DFT results

| Crystal | Space group | Case | Method | Remark | Result | measured |
|---|---|---|---|---|---|---|
| HfSnS4 | P-3m1 | +1.6% uniaxial strain along [11-20] | rev-vdW-DF2 | - | hole mass (harmonic mean over directions) 0.756 m_e; energy relative to the unstrained cell 2.061 meV/atom; uniaxial stress, positive in tension 1.886 GPa | - |
| h-boron nitride | P6<sub>3</sub>/mmc | - | LDA | doubtful | hole mass (harmonic mean over directions) 0.914 m_e | - |
| HfZr<sub>2</sub>N<sub>3</sub> | P-3m1 | uniaxially strained by -0.5% along [11-20] | PET-OMat-S (machine-learned potential) | - | volume 12.0 Å³/atom | - |
| CrNbN2 | P4/mmm | no spin | GGA-PBEsol | - | volume 9.4 Å³/atom | - |
| Na<sub>5</sub>Cl<sub>4</sub>Br | R-3m | - | GGA-PBEsol | - | mean electron mass 0.37 m_e | - |
| alpha-trisilicon tetranitride | - | biaxial ε<sub>∥</sub> = -1.5%, (0001) plane | HSE06@PBE | - | calculated band gap 6.42 eV | unstrained Si3N4 (P31c): optical gap 5.6 eV (powder, diffuse reflectance edge) |
| CdHgSTe | P3m1 | uniaxially strained by -1.2% along [0001] | GGA-PBEsol | - | mean transverse strain 0.383 % | - |
| SnSi<sub>3</sub>Ge<sub>4</sub> | Cm | biaxial ε<sub>∥</sub> = -0.8%, (001) plane | r²SCAN | - | energy relative to the unstrained cell 1.696 meV/atom; mean in-plane stress, positive in tension -1.482 GPa | - |
| CaBe2Ge2-type LaNi<sub>2</sub>As<sub>2</sub> | - | biaxial ε<sub>∥</sub> = -1.2%, (001) plane | GGA-PBE | - | lattice constant a 4.221 Å; lattice constant c 9.609 Å; density 7.876 g/cm³; mean distance to the nearest neighbour 2.570 Å; shortest distance from Ni to its first shell of neighbours 2.398 Å; longest distance from Ni to its first shell of neighbours 2.445 Å | unstrained LaNi2As2 (tetragonal CaBe2Ge2-type, P4/nmm): c = 9.47 Å (diffraction) |
| TiSi | Cmmm | - | vdW-DF2 | - | volume 15.7 Å³/atom | - |
| AgCuAu<sub>2</sub>Sn<sub>2</sub> | Immm | biaxial ε<sub>∥</sub> = +1%, (010) plane | GGA-PBE | - | lattice constant a 4.068 Å; lattice constant b 4.219 Å; lattice constant c 13.98 Å; density 11.11 g/cm³; mean distance to the nearest neighbour 2.796 Å; shortest distance from Sn to its first shell of neighbours 2.808 Å | - |
| Os<sub>2</sub>B<sub>3</sub>C | Pmn2<sub>1</sub> | pressure: 4 GPa | GGA-PBE | - | lattice constant a 2.835 Å; lattice constant b 8.298 Å; lattice constant c 4.599 Å; density 13.04 g/cm³; mean distance to the nearest neighbour 1.870 Å; shortest distance from B to its first shell of neighbours 1.672 Å | - |
| TlZnVO4 | P21 | - | PBE+U | - | energy of formation -1.99 eV/atom | - |
| bcc elemental potassium | - | - | optB88-vdW | - | density of states within about 0.2 eV of the Fermi level 0.670 states/eV per atom; mean Fermi velocity 8.716 10⁵ m/s; shear modulus (Hill average) 2.57 GPa; Young's modulus (Hill average) 6.86 GPa; elastic constant C11 8.88 GPa; elastic constant C12 5.79 GPa | shear modulus 1.3 GPa (bcc), Young's modulus 3.5 GPa, C11 3.71 GPa (single crystal, 298 K), C12 3.15 GPa (single crystal, 298 K) |
| Fe<sub>3</sub>Co<sub>2</sub>Ni | P-3m1 | - | PET-OMat-S (machine-learned potential) | without LO-TO splitting | top optical phonon 253 cm-1 | - |
| TaIrCoAl | P4mm | - | GGA-PBEsol | doubtful | mean Fermi velocity 4.563 10⁵ m/s; Drude plasma energy (along c) 5.708 eV | - |
| MgMnZnN<sub>3</sub> | Cc | - | GGA-PBE | - | lattice constant a 9.705 Å; lattice constant b 5.621 Å; lattice constant c 5.180 Å; density 4.387 g/cm³; mean distance to the nearest neighbour 1.865 Å; β of the conventional cell 90.00 ° | - |
| SnSiC<sub>2</sub> | P3m1 | - | PBE0 | - | calculated band gap 2.60 eV | - |
| WMoS<sub>4</sub> | P-3m1 | - | PBE+D3(BJ) | - | lattice constant a 3.151 Å; lattice constant c 24.19 Å; density 6.516 g/cm³; mean distance to the nearest neighbour 2.403 Å | - |
| alpha-aluminium | - | I4/mmm symmetry prior to optimization | EAM (force field) | - | volume 16.6 Å³/atom | volume 16.41 Å³/atom (diffraction) |
| CdZn<sub>2</sub>S<sub>3</sub> | Imm2 | biaxial ε<sub>∥</sub> = +1%, (100) plane | Stillinger-Weber (force field) | - | energy relative to the unstrained cell 1.570 meV/atom; mean in-plane stress, positive in tension 1.157 GPa | - |
| zinc-blende gallium monoarsenide | F-43m | uniaxially strained by +4.5% along [110] | r2SCAN+rVV10 | - | energy relative to the unstrained cell 15.76 meV/atom; uniaxial stress, positive in tension 4.807 GPa | - |
| YTlBr4 | Cmmm | - | GGA-PBEsol | - | energy of formation -1.63 eV/atom | - |
| ScZnGaC2 | P-4m2 | - | RPBE | - | volume 14.7 Å³/atom | - |